Simulation summary

We ran HSE06 on SnB₂TiO₆ [R-3] and found that its volume is 11 Å³ per atom.
When Sr₂OIBr [Ima2] (-0.75% (100) biaxial strain) is calculated with r2SCAN+SOC, the calculated smallest direct gap is 4.039 eV.
We ran optB86b-vdW on B3 zinc monoxide (-0.8% axial strain in the [110] direction) and found that its lowest optical phonon at the zone centre (negative if imaginary) is 376.8 cm⁻¹.
When Cd₃MgS₂Se₂ [R-3m] is calculated with PET-OMAD-S (machine-learned potential) (remark: without LO-TO splitting), the highest zone-center phonon is 284 cm⁻¹.
We ran LDA on cesium metaniobate (CsNbO₃) [R3m] (remark: without LO-TO splitting) and found that its highest zone-center phonon is 595 cm⁻¹.
We ran PBEsol on LiScTe2 [R-3m] (remark: without LO-TO splitting) and found that its highest zone-center phonon is 267 cm⁻¹.
When 1T-hafnium(IV) sulfide (under 6 GPa) is calculated with r2SCAN+D3(BJ), the volume is 20 Å³ per atom.
When BiLuBa₂O₆ [R-3] is calculated with r2SCAN, the volume is 15 Å³ per atom.
When Cd3ZnTe3S [Pmm2] (+1% uniaxial strain along [001]) is calculated with PBEsol, the calculated smallest direct gap is 0.358 eV.
We ran r2SCAN on lanthanum oxytelluride (La₂O₂Te) [I4/mmm] (+0.75% axial strain in the [110] direction) and found that its lattice constant a is 4.140 Å, its lattice constant c is 13.12 Å, its density is 6.462 g/cm³, its mean distance to the nearest neighbour is 2.627 Å, its shortest distance from Te to its first shell of neighbours is 3.586 Å and its longest distance from Te to its first shell of neighbours is 4.467 Å. As measured, unstrained La2O2Te (I4/mmm) has a = 4.119, c = 13.085 Å (powder X-ray diffraction).
We ran HSE06 on Ag₃V [Pm-3m] and found that its volume is 18 Å³ per atom.
We ran LDA on MgGa2SeSTe2 [P1] and found that its electron effective mass is 0.18 electron masses.
When Ir2CdGa [Cmmm] is calculated with PET-OMat-S (machine-learned potential), the volume is 16 Å³ per atom.
When TlAgTe [Pnma] (+0.8% (001) biaxial strain) is calculated with LDA, the calculated band gap is 0.6 eV.
When AuAg₃Y₄Te₂ [Imm2] is calculated with MACE-MPA-0 (machine-learned potential), the bulk modulus is 61 GPa.
We ran r2SCAN on Cd₃BeSe₄ [I-42m] and found that its lowest optical phonon at the zone centre (negative if imaginary) is 50.14 cm⁻¹, its mean lattice thermal conductivity at 300 K is 5.258 W/(m K), its lattice thermal conductivity across the c axis at 300 K is 5.465 W/(m K), its lattice thermal conductivity along the c axis at 300 K is 4.845 W/(m K) and its mean lattice thermal conductivity at 300 K with a single isotope of each element is 5.416 W/(m K).
We ran PBEsol on bixbyite gallium sesquioxide (under 1.5 GPa) and found that its volume is 10 Å³ per atom. In experiments on Ga2O3 (C2/m) at ambient pressure, the volume is 10.44 Å³/atom (273 K, diffraction).
When Al₆PAs₃Sb₂ [P3m1] is calculated with HISS, the calculated smallest direct gap is 1.503 eV.
We ran r2SCAN+SOC on Pt2CuZn [Pmmm] and found that its calculated band gap is 0.0 eV.
We ran vdW-DF3-opt2 on SnV₃N [Pm-3m] and found that its density of states within about 0.2 eV of the Fermi level is 1.106 states/eV per atom.
When BeCaSSe [P3m1] is calculated with MACE-MPA-0 (machine-learned potential), the formation energy is -1.1 eV per atom.
We ran r2SCAN+rVV10 on VNi [P21/m] (+0.8% uniaxial strain along [010]) and found that its density of states within about 0.2 eV of the Fermi level is 1.160 states/eV per atom, its mean Fermi velocity is 2.585 10⁵ m/s, its energy relative to the unstrained cell is 0.778 meV/atom and its uniaxial stress, positive in tension is 2.601 GPa.
When CaLi2Zn2 [I4/mmm] is calculated with HSE06, the formation energy is -0.1 eV per atom.
We ran r2SCAN on CoRuSrAs₂ [I-4m2] and found that its density of states within about 0.2 eV of the Fermi level is 0.379 states/eV per atom, its Drude plasma energy (mean over directions) is 3.189 eV, its Drude plasma energy (in the basal plane) is 3.607 eV, its Drude plasma energy (along c) is 2.116 eV, its resistivity times mean free path, ρλ (mean over directions) is 22.32 10⁻¹⁶ Ω m² and its resistivity times mean free path, ρλ (in the basal plane) is 18.49 10⁻¹⁶ Ω m².
We ran TM on MoSnS₄ [Cm] (+4.5% (100) biaxial strain) and found that its density of states within about 0.2 eV of the Fermi level is 0.367 states/eV per atom.
When ZnCd₄Se₅ [I-4m2] is calculated with N12, the hole mass (harmonic mean over directions) is 0.175 m_e.
We ran HSE06 on Sr2CaRuS6 [I4/m] and found that its lowest optical phonon at the zone centre (negative if imaginary) is -60.11 cm⁻¹.
We ran rVV10 on SnNbS₂Se₂ [P-3m1] and found that its lowest optical phonon at the zone centre (negative if imaginary) is 30.31 cm⁻¹.
When TaNO [C2/m] (-1.6% (001) biaxial strain) is calculated with DD-r2SCANH, the calculated smallest direct gap is 3.927 eV. Experimentally, unstrained TaNO (C2/m) has a smallest direct gap of 2.59 eV (powder, optical).
When full-Heusler FeCo₂Si (-3.6% axial strain along [001] at fixed cross-section) is calculated with PBEsol, the density of states within about 0.2 eV of the Fermi level is 1.200 states/eV per atom, the mean Fermi velocity is 2.154 10⁵ m/s, the spin polarisation near the Fermi level is -68.29 %, the largest spin moment on one atom is 2.627 μB, the energy relative to the unstrained cell is 13.82 meV/atom and the uniaxial stress, positive in tension is -10.92 GPa. When unstrained FeCo2Si (L2_1 full Heusler, Fm-3m) is measured, the ordered moment is 2.6 μB (for Fe, 300 K, XMCD at L2).
We ran HSE06 on InZn₂LaMg [I-4m2] (remark: doubtful: it includes the strain energy of another functional's geometry) and found that its formation energy is -0.4 eV per atom.
When Sr4P2ClBr [P2/m] is calculated with r2SCAN, the static dielectric constant is 12.